CsKAs2F12 (P-1) / AM05 (remark: doubtful: it includes the strain energy of another functional's geometry) / ΔEf: -2.47 eV per atom
lead hafnium zirconium oxide Pb₃HfZr₂O₉ (P3m1, No. 156), (0001) biaxial strain, ε = +3% / PBEsol (remark: without LO-TO splitting) / highest optical phonon frequency at Γ: 734 cm^-1
cinnabar (HgS) (P3₂21, No. 154) / LDA (VWN) / conduction-band effective mass: 0.85 mₑ [measured: HgS (sphalerite, F-43m): electron mass = 0.045 m_e]
HfZrSi2O8 (I-4m2), +1.5% biaxial strain in the (001) plane / PBEsol / computed energy band gap: 4.65 eV
Ca-La-Ti compound CaLa₂Ti (P3̄m1, No. 164) / optB88-vdW / computed energy band gap: 0.00 eV
Si₃C₂Ge (Cmc2₁, No. 36) / PBEsol / average volume per atom: 13.0 A^3/atom
Pt-Ru compound PtRu₅ (P3̄m1, No. 164) / PBEsol / density of states N(E) averaged over approximately EF ± 0.2 eV: 1.026 states/eV per atom
MgSiO3 (R3c), -2.4% uniaxial strain along [1-100], other dimensions held / revPBE / elastic strain energy: 7.736 meV/atom / stress along the uniaxial loading direction (positive for tension): -11.16 GPa
GaInPAs (I2₁2₁2₁, No. 24), -1% uniaxial deformation along [010] / PBEsol / average volume per atom: 23.9 A^3/atom
PtGeNi₂Si₄ (P2/m, No. 10) / PBE / average volume per atom: 14.8 A^3/atom
CsCl-type CsBr (Pm3̄m, No. 221) / GW (G₀W₀@LDA) / computed energy band gap: 6.49 eV [measured: band gap = 7.3 eV (CsCl type, mostly low-temperature values)]
SnGe₄SeTe₄ (R3m, No. 160), (0001) biaxial strain, ε = +1.2% / rVV10 / length of lattice vector c: 54.80 Å / density ρ: 5.594 g/cm^3 / mean nearest-neighbour (NN) spacing: 2.895 Å / shortest Se–X distance (X in the first shell): 2.885 Å / maximum distance from Se to its first-shell neighbors: 3.213 Å / εzz (z normal to the (0001) plane): -1.327 %
bcc Fe / CHGNet 0.3.0 (machine-learned potential) / average volume per atom: 11.5 A^3/atom [measured: volume = 11.77 Å³/atom (300 K, diffraction)]
NbSbF (R3m) / PBE+D3(BJ) / ΔEf: -0.99 eV per atom
niobium tungsten sulfide NbWS₄, free-standing 2D crystal, in-plane strain: +4%, biaxial / LDA / density of states N(E) averaged over approximately EF ± 0.2 eV: 0.390 states/eV per atom
Cu-In-Sn compound CuInSn (I4mm, No. 107), at 3 GPa / r2SCAN / ΔV/V0: -4.512 %